Simulation summary

According to r2SCAN, PtIr$_2$V (P4/mmm, #123) has an imaginary dielectric function ε$_2$ (interband only) at 3 eV of 29 and an imaginary dielectric function ε$_2$ (interband only) at 5 eV of 8.0.

According to r2SCAN, In6Sn (R-3) has an average net Bader charge per In atom of 0.02 e and an average net Bader charge per Sn atom of -0.10 e.

At the r2SCAN level, ZnMgCaF$_6$ (P-31c, #163) shows a mean Bader basin volume V$_{Bader}$ of Ca of 12.0 Å^3, a mean Bader basin volume V$_{Bader}$ of Mg of 4.4 Å^3, a mean Bader basin volume V$_{Bader}$ of Zn of 8.5 Å^3 and a mean Bader basin volume V$_{Bader}$ of F of 14.9 Å^3.

At the r2SCAN+U shifted to the HSE06 gap level, K$_2$Fe$_2$O$_7$B$_2$ (P321, #150) shows a n$_∞$ of 1.68, an ε$_{inf}$ of 2.83, an index of refraction n for 589 nm light of 1.72, a Δn (long-wavelength limit) of 0.011, a birefringence at a wavelength of 589 nm of 0.018 and a ν$_d$ of 27.

At the r2SCAN level, InPd$_2$Ba$_2$ (Fdd2, #43) shows an intensity reflection coefficient at 450 nm of 44 %, an intensity reflection coefficient at 550 nm of 47 %, an intensity reflection coefficient at 633 nm of 54 % and an intensity reflection coefficient at 650 nm of 56 %.

According to r2SCAN+U, MoLaBa$_2$O$_6$ (C2/m, #12) has a second-order elastic constant C$_{11}$ of 206 GPa, a second-order elastic constant C$_{12}$ of 74.4 GPa, a second-order elastic constant C$_{13}$ of 103 GPa, a second-order elastic constant C$_{22}$ of 200 GPa, a second-order elastic constant C$_{23}$ of 100 GPa and a second-order elastic constant C$_{33}$ of 194 GPa.

At the r2SCAN level, CuLaAsP (Imm2, #44) shows a centre of gravity of the occupied As 4s states with respect to the Fermi energy of -11.27 eV, a 4p orbital population per As atom (occupied states) of 3.7, a centre of gravity of the occupied As 4p states with respect to the Fermi energy of -3.41 eV, a 3p orbital population per P atom (occupied states) of 3.7 and a centre of gravity of the occupied P 3p states with respect to the Fermi energy of -3.57 eV.

According to r2SCAN+rVV10, Ti$_2$UNa$_2$Te$_6$ (C2/m, #12) has a mean Bader basin volume V$_{Bader}$ of Na of 10.0 Å^3, a mean Bader basin volume V$_{Bader}$ of U of 22.5 Å^3, a mean Bader basin volume V$_{Bader}$ of Ti of 12.1 Å^3 and a mean Bader basin volume V$_{Bader}$ of Te of 43.9 Å^3.

At the r2SCAN level, RhNi$_2$Hf$_3$ (Cmmm, #65) shows a 5d orbital population per Hf atom (occupied states) of 3.0, a centre of gravity of the occupied Hf 5d states with respect to the Fermi energy of -2.87 eV, a 3d orbital population per Ni atom (occupied states) of 8.8, a centre of gravity of the occupied Ni 3d states with respect to the Fermi energy of -2.36 eV, a 4d orbital population per Rh atom (occupied states) of 8.2 and a centre of gravity of the occupied Rh 4d states with respect to the Fermi energy of -3.49 eV.

At the r2SCAN+SOC level, T-TaYO$_4$ (I4$_1$/a, #88) shows a SOC-induced valence-band spin splitting of 0.00 meV, a linear spin-splitting coefficient for holes of 0.00 eV Å, a spin-splitting energy ΔE (CB) of 0.00 meV and a spin-splitting coefficient α$_{CB}$ of 0.00 eV Å.

At the r2SCAN+rVV10 level, Cs$_4$AsF (C2/c, #15) shows a VB1–VB2 splitting of 0.00 eV.

According to r2SCAN+rVV10, vacancy-ordered double perovskite Rb2PdBr6 (Fm-3m) has a mean Bader basin volume V$_{Bader}$ of Rb of 27.3 Å^3, a mean Bader basin volume V$_{Bader}$ of Pd of 14.1 Å^3 and a mean Bader basin volume V$_{Bader}$ of Br of 34.2 Å^3.

According to r2SCAN, RuGdGe (Pnma, #62) has an electric field gradient V$_{zz}$ at Gd of 6.85 ×10²¹ V/m², an EFG asymmetry parameter η at the Gd site of 0.54, an absolute value of eQV_zz/h at the gadolinium nucleus of 210 MHz, a highest zero-field quadrupole resonance frequency of the Gd nuclei of 110 MHz, an electric field gradient V$_{zz}$ at Ru of 6.72 ×10²¹ V/m² and an EFG asymmetry parameter η at the Ru site of 0.25.

According to r2SCAN, MnFeZn (I4mm) has an electric field gradient V$_{zz}$ at Zn of -4.48 ×10²¹ V/m², an EFG asymmetry parameter η at the Zn site of 0.00, an absolute value of eQV_zz/h at the zinc nucleus of 13.2 MHz and a highest zero-field quadrupole resonance frequency of the Zn nuclei of 3.96 MHz.

At the r2SCAN+U shifted to the HSE06 gap level, SnMnGeO$_5$ (C2/c, #15) shows a n$_∞$ of 1.87, an ε$_{inf}$ of 3.48, an index of refraction n for 589 nm light of 1.90, a Δn (long-wavelength limit) of 0.038, a birefringence at a wavelength of 589 nm of 0.039 and a ν$_d$ of 36.

According to r2SCAN shifted to the HSE06 gap, CuMoO4 (P-1) has a n$_∞$ of 2.15, an ε$_{inf}$ of 4.60, an index of refraction n for 589 nm light of 2.21, a Δn (long-wavelength limit) of 0.190, a birefringence at a wavelength of 589 nm of 0.236 and a ν$_d$ of 23.

At the r2SCAN+U level, CaVF6 (P-1) shows an electron effective mass along a direction 16° from [01−1] of 12 mₑ, an electron effective mass at 17° from the normal to the bc plane of 19 mₑ and an electron effective mass along a direction 10° from [011] of 27 mₑ.

According to r2SCAN, BiYbO$_2$I (P2$_1$/m, #11) has an electron effective mass along the b axis of 0.87 mₑ, an electron effective mass along a direction 7° from [10−1] of 0.93 mₑ and an electron effective mass along a direction 3° from [101] of 4.9 mₑ.

At the r2SCAN+U+rVV10 level, Mn$_2$Rb$_3$Br$_8$ (R-3m, #166) shows a magnetization M of 0.69 μ_B/atom.

According to HSE06, bismuthinite (Bi$_2$S$_3$) has a calculated smallest valence-to-conduction band separation at the same k-point of 2.01 eV, a calculated band gap with SOC of 1.46 eV and a calculated spin-orbit-corrected direct band-gap energy of 1.48 eV. Experiment gives it a band gap of 1.3 eV (orthorhombic). Experiment gives Bi2S3 (Pnma) a smallest direct gap of 1.7 eV (electrodeposited film).

At the r2SCAN+rVV10 level, PuI3 (Cmcm) shows an energy separation between the spin-up and spin-down valence band maxima of 0.28 eV and a width of the fully spin-polarized energy window above the CBM of 1.76 eV.

At the r2SCAN level, Ta3WCr8 (P3m1) shows an absorption cross section per unit volume of a small sphere in water from 400 to 700 nm of 7.5 μm²/μm³ and an absorption cross section per unit volume of a small sphere in water from 700 to 1350 nm of 3.3 μm²/μm³.

According to r2SCAN shifted to the HSE06 gap+SOC, Cs2Pb(NO3)2Cl2 (No. 141) has a refractive index perpendicular to the c axis at 589 nm of 1.89 and a RI at 589 nm (along c) of 1.82.

At the r2SCAN level, Hf2GaAl (Amm2) shows a 3p orbital population per Al atom (occupied states) of 2.2 and a centre of gravity of the occupied Al 3p states with respect to the Fermi energy of -3.00 eV.

According to r2SCAN, SnPt$_6$Pd (P4/mmm, #123) has an average net Bader charge per Pd atom of 0.16 e, an average net Bader charge per Pt atom of -0.24 e and an average net Bader charge per Sn atom of 1.30 e.

At the r2SCAN level, Cu$_2$Cs$_3$O$_4$ (Cmcm, #63) shows a distance between the nearest copper and oxygen atoms of 1.85 Å and a distance between the nearest cesium and oxygen atoms of 2.91 Å.

At the r2SCAN level, Ag$_2$Sb$_3$S$_6$ (C2/m, #12) shows a centre of gravity of the occupied S 3p states with respect to the Fermi energy of -3.38 eV.

At the r2SCAN+rVV10 level, Ti$_4$NiTe$_8$ (C2/m, #12) shows a 3d orbital population per Ni atom (occupied states) of 8.9, a centre of gravity of the occupied Ni 3d states with respect to the Fermi energy of -1.88 eV, a 3d orbital population per Ti atom (occupied states) of 2.9, a centre of gravity of the occupied Ti 3d states with respect to the Fermi energy of -2.35 eV, a 5s orbital population per Te atom (occupied states) of 1.8 and a centre of gravity of the occupied Te 5s states with respect to the Fermi energy of -11.62 eV.

At the r2SCAN level, Ca2ScS3 (P-3m1) shows an elastic shear modulus of 52.4 GPa, an elastic modulus of 127 GPa, a Poisson's coefficient ν of 0.21, a density ρ of 2.93 g/cm³, a hydrostatic bulk modulus of 74.3 GPa and a universal elastic anisotropy (A$_U$) of 0.47.

According to r2SCAN, Cd$_4$Pt$_2$Ba (P4$_2$/mnm, #136) has an absorption cross section per unit volume of a small sphere in water from 400 to 700 nm of 19 μm²/μm³ and an absorption cross section per unit volume of a small sphere in water from 700 to 1350 nm of 5.9 μm²/μm³.

At the r2SCAN level, AcAlF6 (R-3m) shows a m$_h$ (∥ ab) of 2.0 mₑ and a m$_h$* along c of 10 mₑ.

At the r2SCAN level, La2MgPd4P3 (P-4m2) shows an electric field gradient V$_{zz}$ at La of 6.64 ×10²¹ V/m², an EFG asymmetry parameter η at the La site of 0.81, an absolute value of eQV_zz/h at the lanthanum nucleus of 33.1 MHz, a highest zero-field quadrupole resonance frequency of the La nuclei of 6.58 MHz, an electric field gradient V$_{zz}$ at Mg of -0.14 ×10²¹ V/m² and an EFG asymmetry parameter η at the Mg site of 0.00.